Sc4MnRu6Ge6 in No. 229
functional: GGA-PBE
V/N: 16.0 Å³/atom

CsCl-type RbCl, -0.5% biaxial strain in the (110) plane
functional: GGA-PBEsol
crystal density: 3.439 g/cm3
average distance from each atom to its closest neighbor: 3.350 angstrom
smallest first-neighbour distance of rubidium: 3.350 angstrom
first-shell Rb bond distance (max.): 3.370 angstrom
strain perpendicular to the (110) plane: 0.372 %
measured: unstrained RbCl (cubic, Fm-3m): density 2.76 g/cm³ (298 K)

ordered MgS0.2Te0.8 in No. 160
functional: GGA-PBEsol
E_f: -0.90 eV/atom

BiI3, sheet
functional: PET-OMat-S (machine-learned potential)
remark: without LO-TO splitting
top zone-centre optical mode: 141 cm^-1

Mo5CrN6 in No. 12, -3% biaxial strain in the (001) plane, other dimensions held
functional: LDA
DOS within ~0.4 eV of E_F: 0.522 states/eV per atom

MnPtTe2 in P-3m1
functional: GGA-PBE
E_f: -0.15 eV/atom

TiSi2O6 in No. 21, at 12 GPa
functional: HSE
calculated energy gap: 6.20 eV

Mg2MoC2F in No. 187, on the lattice of Mg2MoN2F
functional: r²SCAN
calculated energy gap: 0.00 eV

ordered Sb2S1.5Se1.5 in No. 26, +3.6% uniaxial strain along [001], other dimensions held
functional: PBE+D3(BJ)
average distance from each atom to its closest neighbor: 2.620 angstrom
smallest first-neighbour distance of sulfur: 2.576 angstrom
first-shell S bond distance (max.): 2.686 angstrom

TaGe2 in P6222, -4.5% biaxial strain in the (10-10) plane
functional: PET-MAD-S 1.6 (machine-learned potential)
V/N: 14.9 Å³/atom
measured: unstrained TaGe2 (P6222): volume 15.79 Å³/atom (diffraction)

BaAlSiH in No. 156
functional: LDA
effective mass of electrons: 0.25 m0

GaBi in P63/mmc
functional: GGA-PBE
V/N: 27.8 Å³/atom